DFT results

Formula & Symmetry & Case & experiment & Theory & Remark & Result \\
\hline
Sn3Se4Te2 & P3m1 & at 1 GPa & - & rVV10 & doubtful: it relaxed to a cell whose proportions differ from the given one's by over 8% & D(E) averaged from about 0.2 eV below to about 0.2 eV above EF 0.491 states/eV per atom \\
Sn5Pb3Si2 & Cm & - & - & r²SCAN+SOC & doubtful: it includes the strain energy of another functional's geometry & formation energy from the elements 0.17 eV/atom \\
NaCuGa2O4 & P-6m2 & - & - & HSE06 & doubtful & theoretical lowest direct band-gap energy E_dir 2.130 eV \\
NiGa2S4 & C2/m & -3% uniaxial strain along [010] & - & LDA & - & magnetic moment per atom 0.00 μ_B/atom \\
ZnGa2SnO6 & P-3m1 & - & - & rVV10 & - & formation energy from the elements -1.72 eV/atom \\
Ga2Al2N3P & P3m1 & -0.8% (0001) biaxial strain & - & r²SCAN & - & cell volume per atom 12.6 A^3/atom \\
Au2In2BiSb & P-4m2 & +1% biaxial strain in the (001) plane & - & r²SCAN & - & strain component in the direction normal to (001) -1.165 % \\
InLa2 & I4/mmm & - & - & r²SCAN & - & D(E) averaged from about 0.2 eV below to about 0.2 eV above EF 1.223 states/eV per atom; mean magnitude of the group velocity on the Fermi surface 3.463 10⁵ m/s; polarization-averaged intraband plasma energy 3.877 eV; basal-plane Drude plasma energy ħω_p 4.154 eV; ωp ∥ c 3.252 eV; direction-averaged ρλ 12.71 10⁻¹⁶ Ω m² \\
Ni3InSnSe2 & R-3m & - & - & PET-OMat-S (machine-learned potential) & - & incompressibility 78 GPa \\
2H-CuAlO2 & P63/mmc & -1.2% biaxial strain in the (11-20) plane & unstrained CuAlO2 (R-3m): static permittivity = 9.3 (single crystal, in the basal plane, infrared reflectance and fringe fit) & PBEsol & - & static relative permittivity 9.5 \\
Mg3ZnSe4 & Amm2 & - & - & HSE12s & - & theoretical bandgap energy 3.27 eV \\
Mg2AuAg & Fm-3m & - & - & RPA@r²SCAN & - & formation energy from the elements -0.41 eV/atom \\
Rb2AuBr & R3m & - & - & r²SCAN+D3(BJ) & - & theoretical lowest direct band-gap energy E_dir 3.285 eV \\
Pb2MgSnTe4 & R-3m & - & - & MACE-MPA-0 (machine-learned potential) & - & GH 20.46 GPa; VRH-averaged elastic modulus E 52.35 GPa; C11 62.73 GPa; C12 23.99 GPa; C13 30.22 GPa; C33 61.89 GPa \\
MgCd2Zn2O5 & R3m & +2% (10-10) biaxial strain & - & PBEsol & without LO-TO splitting & highest phonon wavenumber at q = 0 (without LO–TO splitting) 586 cm-1 \\
TaV3P2 & I4mm & - & - & r²SCAN+SOC & - & D(E) averaged from about 0.2 eV below to about 0.2 eV above EF 0.676 states/eV per atom \\
Fe3GaGe2 & Cmmm & - & - & r²SCAN+rVV10 & - & D(E) averaged from about 0.4 eV below to about 0.4 eV above EF 0.445 states/eV per atom; near-EF spin polarization -17.52 %; maximum local spin moment 2.231 μ_B \\
Cd2SnGeAs4 & I-42m & - & - & HSEsol & - & cell volume per atom 26.0 A^3/atom \\
BCl & P42/nmc & at 2 GPa & BCl (P42/nmc) at ambient pressure: highest zone-centre phonon = 1302 cm⁻¹ (Raman and infrared spectroscopy) & r²SCAN+D3(BJ) & without LO-TO splitting & highest phonon wavenumber at q = 0 (without LO–TO splitting) 1394 cm-1 \\
Zr2Te & P63/mmc & lattice parameters set to Zr2Se values & - & PBEsol & - & theoretical bandgap energy 0.00 eV \\
Zr4Ta & P-1 & - & - & HSE06 & doubtful: it relaxed to a cell whose proportions differ from the given one's by over 8% & cell volume per atom 22.2 A^3/atom \\
MgCd2PbSSe3 & Pm & - & - & BEEF-vdW & without LO-TO splitting & highest phonon wavenumber at q = 0 (without LO–TO splitting) 326 cm-1 \\
HfTiSnO6 & P312 & - & - & MS1 & - & cell volume per atom 11.5 A^3/atom \\
LaNi2Ge & R-3m & - & - & PET-OMat-S (machine-learned potential) & - & formation energy from the elements -0.57 eV/atom \\
SrCaCu2Si2 & P4mm & on the lattice of SrCaIr2Si2 & - & PBEsol & - & D(E) averaged from about 0.2 eV below to about 0.2 eV above EF 0.491 states/eV per atom; polarization-averaged intraband plasma energy 3.993 eV; basal-plane Drude plasma energy ħω_p 4.504 eV; ωp ∥ c 2.696 eV; direction-averaged ρλ 16.14 10⁻¹⁶ Ω m²; basal-plane ρλ 12.96 10⁻¹⁶ Ω m² \\
SbTlF6 & R-3 & - & - & TPSSh & doubtful: it relaxed to a cell whose proportions differ from the given one's by over 8% & cell volume per atom 22.3 A^3/atom \\
TlPbGaF6 & P3 & - & - & PBEsol & - & crystallographic density Dx 6.699 g cm⁻³; average nearest-neighbor distance ⟨dNN⟩ 2.057 Å; a-axis length 5.730 Å; avg. NN distance at the Pb site (3 neighbors) 2.400 Å \\
Sc2VPO8 & I-4m2 & - & ScV0.5P0.5O4 (alloy, I41/amd): band gap = 3.46 eV (295 K, diffuse reflectance) & DD-RSH-CAM & - & theoretical bandgap energy 5.90 eV \\
NbNi2Si2 & Fmmm & - & - & LDA (VWN) & - & D(E) averaged from about 0.4 eV below to about 0.4 eV above EF 0.564 states/eV per atom \\
HfSn3SSe7 & P3m1 & +2.4% biaxial strain in the (0001) plane & - & B3LYP & - & theoretical bandgap energy 1.58 eV \\
Ba2Cu3AgO4 & C2/m & -1% uniaxial strain parallel to [010] & - & r²SCAN & - & strain energy 0.439 meV per atom; uniaxial normal stress (compression negative) -0.833 GPa \\
LaSc2Ga2 & I4/mmm & - & - & MS-PBEl & - & cell volume per atom 24.4 A^3/atom \\